{"formula": "W2BiEuO9", "sg": "Pnma", "case": "geometry optimized with r2SCAN", "xc": "r2SCAN with independent particles and HSE06's gap, where absorption reaches 1 per μm", "computed optical band gap energy [eV]": 2.84}
{"formula": "chalcopyrite cadmium silicon phosphide", "xc": "GGA-PBE", "K_0 [GPa]": 75, "experiment": "bulk modulus = 97 GPa (chalcopyrite)"}
{"formula": "sulvanite Cu3NbS4", "sg": "P-43m", "xc": "revTPSS", "computed band gap E_g [eV]": 1.7}
{"formula": "cesium silver antimony chloride double perovskite", "xc": "r2SCAN-L", "mean atomic volume [Å³/atom]": 31, "experiment": "volume = 30.32 Å³/atom (213 K, diffraction)"}